compound; space group; case; functional; remark; result; experimental value
ordered BaHf0.5Zr0.5Te3; P-3m1; -; r²SCAN+rVV10; -; electronic DOS in a window of about ±0.2 eV centered on the Fermi energy 0.303 states/eV per atom; -
tin disulfide (SnS2); -; 2D form; HSEsol; -; calculated energy band gap 2.30 eV; -
L10 NiFe; P4/mmm; +3% uniaxial strain along [001]; EAM (force field); -; V/N 11.4 Å3/atom; unstrained NiFe (P4/mmm): volume 11.49 Å³/atom (diffraction)
MoO3; -; sheet, +1.5% biaxial strain in its plane; PBE0@PBE; -; calculated E_g (direct) 5.086 eV; -
PbSiC2; P6_3mc; -; PET-MAD-S 1.6 (machine-learned potential); -; bulk modulus 134 GPa; -
Sc2GaN3; Immm; +3.6% uniaxial strain along [100]; LDA; -; lowest q = 0 optical phonon frequency ν_opt (minus sign if imaginary) 116.7 cm^-1; -
Bi3SbSe6; -; sheet; PBE; doubtful; electron affinity (EA) 5.06 eV; -
ordered Sr0.5Ca0.5RuO3; Amm2; -3% uniaxial strain along [010]; PBEsol; -; "first-shell O bond distance (max.) 2.010 Å; mean ε_trans 0.785 %"; -
fcc cobalt; -; -; optB86b-vdW; -; V/N 10.6 Å3/atom; volume 11.13 Å³/atom (291 K, diffraction)
VPtSe4; P-3m1; -; LDA; -; "electronic DOS in a window of about ±0.2 eV centered on the Fermi energy 0.456 states/eV per atom; spin polarization near the Fermi level 74.37 %; largest local magnetic moment (spin contribution) 1.262 μ_B"; -
ordered Mg0.25Cd0.5Zn0.25Te; P3m1; -; SevenNet-l3i5 (machine-learned potential); -; V/N 34.3 Å3/atom; -
3R-LaCuO2; -; -; PBE+D3(BJ); without LO-TO splitting; highest optical phonon frequency at Γ 636 cm^-1; highest zone-centre phonon 652 cm⁻¹ (3-layer polytype, powder, Raman)
InAlO3; C2/m; -; MACE-MPA-0 (machine-learned potential); -; V/N 11.2 Å3/atom; -
La2ScLuO6; P3m1; on the lattice of La2YLuO6; PBE; -; "mean nearest-neighbour distance 2.255 Å; ⟨d⟩ from the Sc site to its 4 NNs 2.151 Å"; -
Rb2Sn2O5; P4/mmm; -; PBEsol; -; bulk modulus 83 GPa; -
Ni5AuZn6; Pmmm; +1% uniaxial strain along [100], other dimensions held; r2SCAN; -; electronic DOS in a window of about ±0.4 eV centered on the Fermi energy 0.323 states/eV per atom; -
ordered SrHf0.5Ti0.5O3; I4/m; +1.2% biaxial strain in the (001) plane; PBEsol; -; strain component in the direction normal to (001) -0.700 %; -
Ca2ReCrO6; Fm-3m; -; PBE+U; -; formation energy per atom -2.60 eV atom⁻¹; -
potassium yttrium tetrafluoride (KYF4); R-3m; -; PBE; -; "stiffness matrix element C33 70.16 GPa; stiffness matrix element C44 25.46 GPa; Poisson's ratio (Voigt–Reuss–Hill average) 0.273; longitudinal wave speed c_L in a polycrystal 4.966 km/s; transverse elastic wave velocity in the polycrystal 2.777 km/s; elastic-constant Debye temperature T_D 361.7 K"; -
Pt7Ge2Si2; P3m1; on the lattice of Co7Ge2Si2; LDA; -; electronic DOS in a window of about ±0.4 eV centered on the Fermi energy 0.247 states/eV per atom; -
MoAg; Cmmm; -2.4% biaxial strain in the (010) plane; PBE; -; "electronic DOS in a window of about ±0.2 eV centered on the Fermi energy 0.713 states/eV per atom; mean Fermi speed 5.710 10⁵ m/s"; -
TiTa2Nb3N6; Cm; -; LAK; -; calculated energy band gap 0.00 eV; -
Gd4Mn2P5; P-3m1; -; PBE+U; -; formation energy per atom -1.22 eV atom⁻¹; -
nickel monoaluminide (NiAl); R-3m; -; PBEsol; -; "electronic DOS in a window of about ±0.2 eV centered on the Fermi energy 0.409 states/eV per atom; mean Fermi speed 6.241 10⁵ m/s"; -